Calculated properties

Compound & Symmetry & System & Method & Remark & Result & experiment \\
\hline
monoclinic Ag2 Al6 Ni1 Pt1 & Cm, no. 8 & Si substituting for Al (Si$_\text{Al}$) (next to 3 Ag, 6 Al, 1 Ni and 1 Pt), 8.33% Si doping & PBE & - & density of states within about 0.4 eV of the Fermi level 0.232 states/eV per atom & - \\
orthorhombic Mo1 Nb1 & Cmmm, no. 65 & - & PBEsol & - & density of states within about 0.2 eV of the Fermi level 0.606 states/eV per atom; mean Fermi velocity 7.885 10⁵ m/s & - \\
tetragonal zinc germanium diphosphide & P$\bar{4}$m2, no. 115 & Si substituting for P (Si$_\text{P}$), 1 out of 16 & PW91 & doubtful: it includes the strain energy of another functional's geometry & substitution energy 1.2 eV & - \\
β-trisilicon tetranitride & P6$_3$/m, no. 176 & - & HSE06@PBE & - & calculated band gap 5.8 eV & Si3N4 (amorphous): band gap 5.0 eV (298 K) \\
natrotantite (Na$_2$Ta$_4$O$_{11}$) & - & Ag substituting for Na (Ag$_\text{Na}$), 1 out of 4 & HSE03 & - & calculated widest gap near the Fermi level 4.238 eV; calculated gap between filled and empty levels 4.238 eV & undoped Na2Ta4O11 (R-3c): band gap 4.3 eV (powder) \\
tetragonal lithium iron arsenide & P4/nmm, no. 129 & (100) surface, 9.3-Å-thick slab & PBEsol & doubtful & density of states within about 0.2 eV of the Fermi level 0.925 states/eV per atom & - \\
trigonal Ag1 Al1 Cu1 & P3m1, no. 156 & - & PBEsol & - & volume 15 Å³ per atom & - \\
tetragonal Ge1 Si5 & I$\bar{4}$m2, no. 119 & B substituting for Si (B$_\text{Si}$) (site 1 of 3), 1 out of 25 & PBE & doubtful: it includes the strain energy of another functional's geometry & substitution energy 0.9 eV & - \\
cubic Ba4 S3 Se1 & Pm$\bar{3}$m, no. 221 & - & PBE & - & formation energy -2.1 eV per atom & - \\
IrPdGe & P4/nmm & neutral Ir vacancy, 24-atom cell & PBE & doubtful: the average over energy may be far from the value at the Fermi level itself, and can even change the other way & density of states within about 0.4 eV of the Fermi level 0.612 states/eV per atom & - \\
orthorhombic boron monophosphide & Fmm2, no. 42 & isolated sheet, layer count 5 & LDA & - & electron affinity 4.8 eV & - \\
AgAu7 & Fm-3m & Cu substituting for Au (next to 2 Ag and 10 Au), 1 in 28 & r2SCAN & - & substitution energy 0.1 eV & - \\